Simulation summary

| Compound | Space group | System | Method | Remark | Static dielectric constant | measured |
|---|---|---|---|---|---|---|
| Sr2ZrTiO6 | C2/m | - | PBEsol | - | 74.2 | - |
| BeRb<sub>4</sub>P<sub>2</sub> | #166 | - | PBEsol | doubtful | 8.5 | - |
| thallous arsenate | #173 | - | r2SCAN | - | 12.1 | - |
| FrAgCu2Te2 | C2/m | - | PBEsol | doubtful | 8.1 | - |
| Ga5P3Se3 | Pmm2 | - | PBEsol | doubtful | 12.4 | - |
| CuAlGaS3Br | Cm | +4.5% shear strain between [001] and [010] | PBEsol | doubtful | 8.5 | - |
| Zn2SeTe | Pmc21 | - | PBEsol | doubtful | 10.7 | - |
| AlLuMgO<sub>4</sub> | #74 | +2% strain along [010], no Poisson relaxation | PBEsol | - | 13.6 | - |
| thortveitite-type YPS | - | (001)-plane biaxial strain: +2%, cell clamped out of plane | PBEsol | - | 9.8 | - |
| Cs2AgRhCl6 | P-3m1 | -1% biaxial strain in the (10-10) plane | PBEsol | - | 7.0 | - |
| BaGeO3 | P212121 | - | PBEsol | - | 11.8 | - |
| trilithium arsenide | #223 | at the lattice parameters of Li<sub>3</sub>P | PBEsol | doubtful | 15.2 | - |
| CaSrO<sub>2</sub> | #141 | - | r2SCAN+D3(BJ)-ATM | - | 19.3 | - |
| Al<sub>2</sub>RbCsS<sub>4</sub> | #5 | - | r2SCAN | - | 7.7 | - |
| 2H-CuYO<sub>2</sub> | #194 | -1.6% [0001] uniaxial strain | r2SCAN+D3(BJ)-ATM | - | 10.2 | - |
| CaSr<sub>3</sub>BaO<sub>5</sub> | #8 | - | r2SCAN | - | 23.9 | - |
| KBrCl2 | R-3m | on the lattice of RbBrCl2 | LDA | - | 14.4 | - |
| AgYCaTe<sub>3</sub> | #63 | - | r2SCAN | doubtful | 19.6 | - |
| SnBePAs | #9 | - | PBEsol | doubtful | 14.3 | - |
| barium molybdate(VI) | #63 | - | PBEsol | - | 7.5 | BaMoO4 (I41/a): static permittivity 8.6 (polycrystal, microwave dielectric measurement) |
| Pb<sub>2</sub>GeSiO<sub>8</sub> | #12 | at the lattice parameters of Sn<sub>2</sub>GeSiO<sub>8</sub> | r2SCAN | doubtful: a control may not isolate what it is meant to, or may not be quite as described | 15.9 | - |
| chalcopyrite CuBSe<sub>2</sub> | - | (001)-plane biaxial strain: +1.5%, cell clamped out of plane | r2SCAN+D3(BJ) | - | 10.0 | - |
| Rb<sub>6</sub>Cs<sub>2</sub>TeSe<sub>3</sub> | #42 | - | PBEsol | - | 6.4 | - |
| HfSnS4 | I-4 | - | PBEsol | - | 9.3 | - |